DFT results

PBE gives Ag3Cu3Sn2 (Pm) (-1% biaxial strain in the (100) plane) a volume per atom of 17.0 A^3/atom.
rev-vdW-DF2 predicts that Cu2CdPbSe4 (P4mm) has a volume per atom of 24.1 A^3/atom.
As measured, unstrained MnO2 (P42/mnm) has a volume of 9.26 Å³/atom (diffraction). PET-OMat-S (machine-learned potential) gives beta-MnO2 (P42/mnm, #136) (uniaxial strain ε = +1.5% along [110]) a volume per atom of 9.9 A^3/atom.
SevenNet-l3i5 (machine-learned potential) predicts that ordered K0.5Na0.5BiHf2O6 (Pmm2, #25) (-1% isotropic strain within the (100) plane) has a volume per atom of 14.1 A^3/atom.
SevenNet-l3i5 (machine-learned potential) predicts that Fe2Co7Ni (P3m1, #156) has a volume per atom of 10.3 A^3/atom.
PBEsol predicts that RuPt2Ni (P4/mmm, #123) (uniaxial strain ε = -1.2% along [110]) has a volume per atom of 13.4 A^3/atom.
PBE predicts that Sc5AlN6 (C2/m, #12) (-2% isotropic strain within the (001) plane) has a volume per atom of 10.7 A^3/atom.
PBE predicts that ordered Ta0.5Nb0.5C (P-6m2, #187) (+2.4% isotropic strain within the (11-20) plane) has a volume per atom of 12.0 A^3/atom.
r2SCAN predicts that HfTiTaN3 (P-3m1) (P-3m1 order with 0% unlike pairs) has a volume per atom of 10.6 A^3/atom.
PET-MAD-S 1.6 (machine-learned potential) predicts that Sc3InAl2N6 (P4mm, #99) (-0.8% isotropic strain within the (001) plane) has a volume per atom of 10.5 A^3/atom.
LDA predicts that Ge3Ga2S6 (R3m, #160) has a volume per atom of 18.7 A^3/atom.
PBEsol predicts that AlB3N2P2 (R3m, #160) has a volume per atom of 9.9 A^3/atom.